HSE06 hybrid DFT run on trigonal MgBe₄Se₂S₃ [P3m1] finished: calculated VBM–CBM gap = 3.4 eV
HSE06 hybrid DFT run on monoclinic Hf₃Ge₂SiO₁₂ [C2/c] finished: calculated VBM–CBM gap = 6.3 eV
r2SCAN meta-GGA run on tetragonal HfZr₂Ge [P4₂/n], (111) face finished: work function φ = 3.9 eV
r²SCAN+U+rVV10 run on hexagonal SrTiO₃ [P6₃/mmc] finished: total magnetic moment per atom = 0.0 μB/atom
r2SCAN meta-GGA run on rhombohedral Th₃ZrO₈ [R3̄m] finished: density ρ = 9.21 g/cm^3, energy relative to the most stable decomposition products = 63 meV atom⁻¹, cohesive energy = 7.85 eV/atom
the study of a defect (r²SCAN, against HSE06's band edges, with one trapped carrier's self-interaction removed) run on monoclinic RbTlTi₂O₅ [Cm], aluminum substitutional on titanium finished: dopant formation energy at mid-gap = 0.51 eV
HSE06+D3 run on rhombohedral YInO₃ [R3̄] finished: calculated smallest valence-to-conduction band separation at the same k-point = 5.12 eV, density ρ = 6.30 g/cm^3
HSE06+D3 run on monoclinic HfSnS₃ [P2₁/m] finished: cell volume per atom = 23 Å³ per atom [experimental value: HfSnS3 (Pnma): volume 23.42 Å³/atom (diffraction)]
r²SCAN+D4 run on orthorhombic Bi2Se3 [Pnma] finished: bulk elastic modulus = 28 GPa [experimental value: Bi2Se3 (R-3m): bulk modulus 32.9 GPa (powder, equation-of-state fit)]
HSE06+D3 run on triclinic Ag₂CuPSe₄ [P1], NSP calculation finished: cell volume per atom = 22 Å³ per atom
r2SCAN meta-GGA run on rhombohedral La₆TeO₁₂ [R3̄] finished: total magnetic moment per atom = 0.0 μB/atom
r2SCAN meta-GGA run on trigonal Ti₃Ag₄C₂ [P3̄m1], (0001) face, slab: large finished: energy of fluorine adsorption with the regularized-restored SCAN (r²SCAN) functional = -0.12 eV
r2SCAN meta-GGA run on brownmillerite-type Ca₂Fe₂O₅ finished: largest atomic magnetic moment = 3.74 Bohr magnetons, μ_0M_s = 0.00 T, min(E_non-FM) − E_FM = -303.7 meV per magnetic atom [experimental value: ordered moment 4.5 μB (for Fe, 4.2 K)]
r²SCAN+rVV10 run on rhombohedral K₆Bi₂O [R3̄] finished: density ρ = 3.64 g/cm^3, energy relative to the most stable decomposition products = 94 meV atom⁻¹, cohesive energy = 2.18 eV/atom
GW (G₀W₀@r²SCAN) run on cubic Ac₂GaAlO₆ [Fm3̄m], start: r²SCAN finished: calculated VBM–CBM gap = 6.1 eV
the study of a defect (r²SCAN, against HSE06's band edges) run on hexagonal YAgO₂ [P6₃/mmc], strontium substitutional on yttrium finished: E_f(defect) at E_F = (E_V + E_C)/2 for the most favorable chemical potentials = 0.07 eV